DFT results

Q: What does DSH+SOC give for Nb₃Bi₄LiO₁₄ in C2/c, #15 (strained +3% in shear between [001] and [010])?
A: The calculated smallest direct gap is 4.546 eV.
Experiment gives unstrained Nb3Bi4LiO14 (C2/c) a band gap of 3.0 eV (UV-visible spectra).

Task: estimate the WC result for Cr₅MgS₈ in F4̄3m, #216.
Answer: net magnetic moment 1.14 μB per atom